When CoFe4MnNi2Pd2Pt2 in Pm is calculated with MACE-MPA-0 (machine-learned potential), the formation enthalpy is -0.03 eV per atom.
When AlInS2Se in Cmc21 is calculated with rev-vdW-DF2, the formation enthalpy is -0.85 eV per atom.
We ran revTPSS on wollastonite-type calcium metagermanate (remark: doubtful: it includes the strain energy of another functional's geometry) and found that its formation enthalpy is -2.28 eV per atom. In the lab, it shows a formation enthalpy of -1280 kJ/mol, or -2.66 eV/atom (298 K, thermochemical tables).
When cesium hexafluoroiodate(V) in R-3 is calculated with PET-MAD-S 1.6 (machine-learned potential), the formation enthalpy is -2.08 eV per atom.